{"compound": "RbLaTiNbO6", "space_group": "F-43m", "method": "SevenNet-0 (machine-learned potential)", "volume [Å³/atom]": 13}
{"compound": "V₇SbO₁₂", "space_group": "C2/m, No. 12", "method": "DFT-r2SCAN", "largest local spin magnetic moment μ_spin [Bohr magnetons]": 2.050}
{"compound": "Mg₂ZnAs₂", "space_group": "I4/mmm, No. 139", "method": "PET-OMat-S (machine-learned potential)", "volume [Å³/atom]": 24}
{"compound": "cubic perovskite PbSnO3", "space_group": "Pm-3m", "system": "on the lattice of BaSnO3", "method": "PBE0@PBE", "calculated minimum vertical band gap [eV]": 4.434, "experiment": "unstrained PbSnO3 (Fd-3m): band gap = 2.8 eV (powder, UV-vis diffuse reflectance)"}
{"compound": "Sr₃LaTaAl₃O₁₂", "space_group": "Amm2, No. 38", "method": "MACE-MPA-0 (machine-learned potential)", "volume [Å³/atom]": 12}
{"compound": "Sr2NbSnO6", "space_group": "P4/m", "method": "MACE-MPA-0 (machine-learned potential)", "formation enthalpy [eV per atom]": -2.6}
{"compound": "ZrGa₁₂", "space_group": "Fm-3m, No. 225", "method": "RPBE", "remark": "doubtful: it includes the strain energy of another functional's geometry", "formation enthalpy [eV per atom]": 0.3}
{"compound": "YSeH", "space_group": "P-6m2, No. 187", "system": "+0.5% biaxial strain in the (0001) plane", "method": "revPBE", "volume [Å³/atom]": 17}